Computed values

trigonal Nb2C (niobium hemicarbide) (P-3m1), -0.75% strain applied along the [11-20] axis / PET-OMAD-S (machine-learned potential) / cell volume per atom: 14 Å3/atom
NaNbO2S (P4/mmm) / PBE / cell volume per atom: 16 Å3/atom
cubic gallium mononitride / GFN1-xTB (tight binding) / cell volume per atom: 13 Å3/atom [experimental value: GaN (P63mc): volume = 11.52 Å³/atom (diffraction)]
tetragonal RuFe2Pd (P4/mmm) / PBE (remark: doubtful) / cell volume per atom: 14 Å3/atom
hexagonal Ba3SrNb2O9 (P63/mmc), biaxially strained by -0.75% in the (0001) plane / PBE / cell volume per atom: 17 Å3/atom [experimental value: unstrained Ba3SrNb2O9 (P63/mmc): volume = 16.33 Å³/atom (diffraction)]
rhombohedral BaCaF2Cl2 (R-3m), 4 GPa / PET-OMAD-S (machine-learned potential) / cell volume per atom: 21 Å3/atom
B2 CoFe (Pm-3m) / AM05 / cell volume per atom: 11 Å3/atom [experimental value: volume = 11.66 Å³/atom (diffraction)]
CuIn2 (P-3m1), at 4 GPa / PET-MAD-S 1.6 (machine-learned potential) / cell volume per atom: 19 Å3/atom
trigonal Na2LiF3 (P-3m1), biaxially strained by -2% in the (0001) plane / PBE / cell volume per atom: 11 Å3/atom
tetragonal ordered Si0.5Ge0.5 (I-4m2) / PBEsol / cell volume per atom: 17 Å3/atom
CaF2 (Fm-3m), -1% biaxial strain in the (001) plane / PBE+D3(BJ) / cell volume per atom: 13 Å3/atom [experimental value: unstrained CaF2 (Fm-3m): volume = 13.59 Å³/atom (diffraction)]
orthorhombic Na2AgF4 (Cmmm) / SevenNet-0 (machine-learned potential) / cell volume per atom: 16 Å3/atom
BiNbO4 (Cmmm) / r2SCAN / cell volume per atom: 14 Å3/atom [experimental value: BiNbO4 (P-1): volume = 13.55 Å³/atom (diffraction)]
TaWO5 (Amm2) / PBEsol / cell volume per atom: 13 Å3/atom
tetragonal RbKNb2O6 (P4/mmm), +0.8% strain applied along the [001] axis / SevenNet-l3i5 (machine-learned potential) / cell volume per atom: 14 Å3/atom
Bi2Te3 (R-3m) / PBE+D3(BJ) / cell volume per atom: 34 Å3/atom [experimental value: volume = 33.95 Å³/atom (diffraction)]